First-principles data

compound; symmetry; system; method; cell volume per atom [Å³ per atom]; measured
platinum monogermanide; F-43m; -; revPBE; 23; PtGe (Pnma): volume = 16.08 Å³/atom (diffraction)
NbO10Ta2V; Pm; biaxially strained by -2.4% in the (001) plane; PBE; 13; -
CCoFeTe; Pmn21; -; PBEsol; 13; -
fluorite-type tin dioxide; Fm-3m; -; PW91; 11; SnO2 (P42/mnm): volume = 11.92 Å³/atom (diffraction)